{"compound": "InLaAu₂Zn₂", "space_group": "C2/m, No. 12", "method": "SevenNet-l3i5 (machine-learned potential)", "average volume per atom [Å³/atom]": 21.5}
{"compound": "rock-salt CdTe", "space_group": "Fm-3m", "system": "-1.5% biaxial strain in the (111) plane", "measured": "unstrained CdTe (F-43m): volume 34.01 Å³/atom (diffraction)", "method": "PET-MAD-S 1.6 (machine-learned potential)", "average volume per atom [Å³/atom]": 27.7}
{"compound": "In4B2P5Sb", "space_group": "P3m1", "method": "r2SCAN meta-GGA", "average volume per atom [Å³/atom]": 22.2}
{"compound": "In₂CS", "space_group": "I4̄2d, No. 122", "system": "uniaxial strain ∥ [110]: +1.5%", "method": "r2SCAN meta-GGA", "average volume per atom [Å³/atom]": 20.9}
{"compound": "Ag₄CuNiSn₂", "space_group": "Pm, No. 6", "system": "uniaxial strain ∥ [100]: -0.5%", "method": "PET-OMat-S (machine-learned potential)", "average volume per atom [Å³/atom]": 17.6}
{"compound": "Mo8Cr", "space_group": "I4/mmm", "system": "+1% biaxial strain in the (001) plane", "method": "PET-OMAD-S (machine-learned potential)", "average volume per atom [Å³/atom]": 15.1}
{"compound": "antiperovskite Ti₃InN", "method": "WC", "average volume per atom [Å³/atom]": 14.4}
{"compound": "AuFeFBr₃", "space_group": "P1, No. 1", "method": "rev-vdW-DF2", "average volume per atom [Å³/atom]": 27.3}
{"compound": "TiTa15", "space_group": "Pm-3m", "method": "DFT (PBEsol)", "average volume per atom [Å³/atom]": 17.6}
{"compound": "ordered In₀.₅Al₀.₅Se", "space_group": "Cm, No. 8", "method": "r2SCAN meta-GGA", "average volume per atom [Å³/atom]": 27.6}
{"compound": "Zn₆S₂Te₃Se", "space_group": "P1, No. 1", "system": "under an applied pressure of 1 GPa", "method": "Stillinger-Weber (force field)", "average volume per atom [Å³/atom]": 24.4}
{"compound": "Pb2Cd2SSe3", "space_group": "Cm", "method": "DFT (PBEsol)", "average volume per atom [Å³/atom]": 24.4}
{"compound": "Ba₃Y₄O₉", "space_group": "R3, No. 146", "system": "+2.4% equibiaxial strain in (0001)", "method": "DFT (PBEsol)", "average volume per atom [Å³/atom]": 17.3}
{"compound": "NaSbO3", "space_group": "Cmcm", "system": "-1% uniaxial strain along [010]", "measured": "unstrained NaSbO3 (R-3): volume 12.92 Å³/atom (diffraction)", "method": "r2SCAN meta-GGA", "average volume per atom [Å³/atom]": 11.3}
{"compound": "Hf₇AlC₂N₂", "space_group": "Pmm2, No. 25", "system": "under an applied pressure of 8 GPa", "method": "PET-OMat-S (machine-learned potential)", "average volume per atom [Å³/atom]": 14.8}
{"compound": "RbMgBiCl6", "space_group": "P312", "system": "at 1.5 GPa", "method": "HSE06 hybrid DFT", "average volume per atom [Å³/atom]": 29.9}
{"compound": "Zr₃MoC₄", "space_group": "I4/mmm, No. 139", "method": "HSE06 hybrid DFT", "average volume per atom [Å³/atom]": 12.0}
{"compound": "Ti₂GaN", "space_group": "R3̄m, No. 166", "method": "r2SCAN meta-GGA", "average volume per atom [Å³/atom]": 12.9}
{"compound": "MnCoPd₂Ni₂", "space_group": "P2/m, No. 10", "system": "uniaxial strain ∥ [010]: +0.75%", "method": "PET-OMat-S (machine-learned potential)", "average volume per atom [Å³/atom]": 12.9}
{"compound": "Ru₃Co₂", "space_group": "I4/mmm, No. 139", "system": "uniaxial strain ∥ [001]: +2.4%", "method": "DFT-LDA", "average volume per atom [Å³/atom]": 12.0}
{"compound": "VAl₄", "space_group": "I4/m, No. 87", "method": "HSE12s", "average volume per atom [Å³/atom]": 14.9}
{"compound": "La₂Co₄InGa₃", "space_group": "P4̄m2, No. 115", "system": "uniaxial strain ∥ [001]: -0.5%", "method": "MACE-MPA-0 (machine-learned potential)", "average volume per atom [Å³/atom]": 18.2}
{"compound": "Co₃NiCu₂", "space_group": "P4mm, No. 99", "system": "+0.5% equibiaxial strain in (001)", "method": "DFT (PBEsol)", "average volume per atom [Å³/atom]": 10.7}
{"compound": "K2CaCl4", "space_group": "I4/mmm", "method": "MS-B86bl", "average volume per atom [Å³/atom]": 34.9}
{"compound": "Co₂MnGa", "space_group": "P4/mmm, No. 123", "system": "initial symmetry P4/mmm, configuration 1", "method": "r2SCAN meta-GGA", "average volume per atom [Å³/atom]": 11.7}
{"compound": "Nb₂Te₉", "space_group": "C2/c, No. 15", "method": "rev-vdW-DF2", "average volume per atom [Å³/atom]": 31.9}
{"compound": "ε-Co", "space_group": "P4₁32, No. 213", "system": "-4.5% equibiaxial strain in (110)", "measured": "unstrained Co (Fm-3m): volume 11.13 Å³/atom (diffraction)", "method": "r2SCAN meta-GGA", "average volume per atom [Å³/atom]": 10.5}
{"compound": "Ba3SrFe2Se9", "space_group": "P3m1", "method": "r2SCAN meta-GGA", "remark": "not the ground state", "average volume per atom [Å³/atom]": 29.6}
{"compound": "PbSrTi2O6", "space_group": "P4/mmm", "system": "at 6 GPa", "method": "PET-OMAD-S (machine-learned potential)", "average volume per atom [Å³/atom]": 11.5}
{"compound": "2H-NbSe2", "space_group": "P63/mmc", "system": "+3% uniaxial strain along [1-100]", "measured": "unstrained NbSe2 (P63/mmc): volume 21.44 Å³/atom (diffraction)", "method": "optB88-vdW", "average volume per atom [Å³/atom]": 23.4}
{"compound": "half-Heusler MgCuSb", "system": "+3% equibiaxial strain in (001)", "measured": "unstrained MgCuSb (F-43m): volume 19.55 Å³/atom (diffraction)", "method": "DFT (PBEsol)", "average volume per atom [Å³/atom]": 20.2}
{"compound": "NaHg₂GaS₄", "space_group": "I4̄2m, No. 121", "method": "PET-MAD-S 1.6 (machine-learned potential)", "average volume per atom [Å³/atom]": 24.6}